Simulation summary

Compound & Space group & Case & Functional & Calculated E_gap [eV] & observed \\
\hline
ordered Zr₀.₅Ti₀.₅Ge₀.₇₅Si₁.₂₅ & #5 & - & DFT (r2SCAN) & 0.0 & - \\
NiAgCu2 & P2 & - & DFT (PBE) & 0.0 & - \\
ordered Cd₀.₂₅Hg₀.₂₅Zn₀.₅S & #156 & - & GW (G₀W₀@PBE) & 1.4 & - \\
rutile magnesium fluoride & - & -3% uniaxial strain along [100] & HSE06@PBE & 9.4 & unstrained MgF2 (P42/mnm): band gap = 12.2 eV \\
Hf3Ge2 & P4/mbm & +3.6% uniaxial strain along [110], other dimensions held & DFT (PBEsol) & 0.0 & unstrained Hf3Ge2 (P4/mbm): band gap = 0 eV (metallic, no gap) \\
Cu₇TlO₄ & #12 & - & hybrid DFT (HSE06) & 1.6 & - \\
LiAuCl2 & P3m1 & - & GW (G₀W₀@LDA) & 2.9 & - \\
CoAu2Cu & C2/m & +1% biaxial strain in the (100) plane & DFT-LDA & 0.0 & - \\
Cs3RbClI3 & R-3m & - & HSE06@PBE & 4.7 & - \\
AlTlMg₁₀ & #5 & - & DFT (PBE) & 0.0 & - \\
ordered CdSn₀.₅Ge₀.₅O₃ & #146 & - & PBE+D3+SOC & 0.5 & - \\
GeSiC2 & P3m1 & +3.6% biaxial strain in the (11-20) plane, other dimensions held & hybrid DFT (HSE06) & 2.8 & - \\
Ge3Si3N8 & Pm & +1% uniaxial strain along [100], other dimensions held & HSE06@PBE & 4.5 & - \\
In₂B₂N₃As & #8 & - & DFT (PBEsol) & 0.0 & - \\
cubic perovskite yttrium orthoaluminate & #221 & - & LAK & 3.5 & - \\
Cu2Sb & P4/nmm & -1.5% uniaxial strain along [110] & DFT (r2SCAN) & 0.0 & unstrained Cu2Sb (P4/nmm): band gap = 0 eV (a metal, no gap) \\